Simulation summary

[GGA-PBEsol] MoCr7 (I4/mmm), +1% biaxial strain in the (001) plane (remark: without LO-TO splitting): highest zone-center phonon frequency = 329 cm-1
[GGA-PBEsol] Tl2PdF6 (#225), -2.25% [110] uniaxial strain, lateral dimensions fixed (remark: without LO-TO splitting): highest zone-center phonon frequency = 588 cm-1
[SevenNet-0 (machine-learned potential)] GaCu6Ge (#187) (remark: without LO-TO splitting): highest zone-center phonon frequency = 217 cm-1
[HSE] K4TeSe (P4/mmm) (remark: without LO-TO splitting): highest zone-center phonon frequency = 146 cm-1
[r²SCAN] MoWSi2C4 (#156) (remark: without LO-TO splitting): highest zone-center phonon frequency = 821 cm-1
[r²SCAN] Cs3RbPd2Te4 (C2), at 1 GPa (remark: without LO-TO splitting): highest zone-center phonon frequency = 196 cm-1
[optPBE-vdW] Zr3Te2 (I4/mmm) (remark: without LO-TO splitting): highest zone-center phonon frequency = 209 cm-1
[PET-OMAD-S (machine-learned potential)] vaesite (nickel disulfide) (remark: without LO-TO splitting): highest zone-center phonon frequency = 387 cm-1; vs lab value: highest zone-centre phonon = 490 cm⁻¹ (Raman)
[GGA-PBEsol] Y2NS (#160) (remark: without LO-TO splitting): highest zone-center phonon frequency = 406 cm-1
[HSE] SnCu2SiO6 (#25), shear strain of +1.5% between the [100] and [010] directions (remark: not the ground state; without LO-TO splitting): highest zone-center phonon frequency = 1006 cm-1
[GGA-PBEsol] AgIr2Sc3 (#123) (remark: without LO-TO splitting): highest zone-center phonon frequency = 318 cm-1
[DFT-LDA] Pb2CsRbAs2 (#12) (remark: without LO-TO splitting): highest zone-center phonon frequency = 186 cm-1
[r²SCAN] Zr2SrBaO6 (#44), lattice parameters set to BaSrPb2O6 values (remark: without LO-TO splitting): highest zone-center phonon frequency = 734 cm-1
[MACE-MPA-0 (machine-learned potential)] Pt2Ir3La (#191) (remark: without LO-TO splitting): highest zone-center phonon frequency = 181 cm-1
[EAM (force field)] Pt5Pd (Cmmm), +1.5% shear strain between [001] and [100] (remark: without LO-TO splitting): highest zone-center phonon frequency = 180 cm-1
[HSE06+D3] chlorogermane (GeH3Cl) (#36) (remark: without LO-TO splitting): highest zone-center phonon frequency = 2218 cm-1
[PET-MAD-S 1.6 (machine-learned potential)] Al2LaSi2 (#164) (remark: without LO-TO splitting): highest zone-center phonon frequency = 368 cm-1
[HSE] Ni2PtIrSi2 (#99) (remark: without LO-TO splitting): highest zone-center phonon frequency = 457 cm-1
[r²SCAN] Ti2CaSrN4 (#99) (remark: without LO-TO splitting): highest zone-center phonon frequency = 839 cm-1
[HISS+SOC] Au2LiCsF8 (#44) (remark: without LO-TO splitting): highest zone-center phonon frequency = 656 cm-1
[GGA-PBEsol] Zn4MgS4Se (#160), (0001) in-plane biaxial strain of +1% (remark: without LO-TO splitting): highest zone-center phonon frequency = 380 cm-1
[r²SCAN] dipotassium ditelluride (KTe) (#55) (remark: without LO-TO splitting): highest zone-center phonon frequency = 158 cm-1
[N12] Pd2Ta (#139) (remark: without LO-TO splitting): highest zone-center phonon frequency = 209 cm-1
[PET-OMat-S (machine-learned potential)] MnCr2Ta (#216), (111) in-plane biaxial strain of +1.2% (remark: without LO-TO splitting): highest zone-center phonon frequency = 277 cm-1
[GGA-PBEsol] SnGe (P-6m2) (remark: without LO-TO splitting): highest zone-center phonon frequency = 247 cm-1
[r2SCAN+D4] Ba2H3Br (#164), shear strain of +4.5% between the [11-20] and [1-100] directions (remark: without LO-TO splitting): highest zone-center phonon frequency = 929 cm-1
[GGA-PBEsol] molybdenum trioxide (MoO3) (#173), (10-10) in-plane biaxial strain of -2.4% (remark: without LO-TO splitting): highest zone-center phonon frequency = 975 cm-1; vs lab value: unstrained MoO3 (Pnma): highest zone-centre phonon = 1000 cm⁻¹ (298 K, b_u Mo-O1 stretch, infrared spectroscopy)
[HSE03] CsCl-type rhodium aluminide, (110) biaxial strain, ε_∥ = -3%, ε_⊥ = 0 (remark: without LO-TO splitting): highest zone-center phonon frequency = 347 cm-1
[HSE] chalcostibite copper antimony disulfide, -0.8% uniaxial strain parallel to [010] (remark: without LO-TO splitting): highest zone-center phonon frequency = 351 cm-1; vs lab value: CuSbS2 (chalcostibite, Pnma): highest zone-centre phonon = 335 cm⁻¹ (film, Raman)
[GGA-PBEsol] Ni4Nb4SiGe3 (#107), +1.5% [110] uniaxial strain, lateral dimensions fixed (remark: without LO-TO splitting): highest zone-center phonon frequency = 391 cm-1
[GGA-PBEsol] Ge3SnO8 (#65) (remark: without LO-TO splitting): highest zone-center phonon frequency = 803 cm-1
[PET-MAD-S 1.6 (machine-learned potential)] ScVN2 (R-3m) (remark: without LO-TO splitting): highest zone-center phonon frequency = 650 cm-1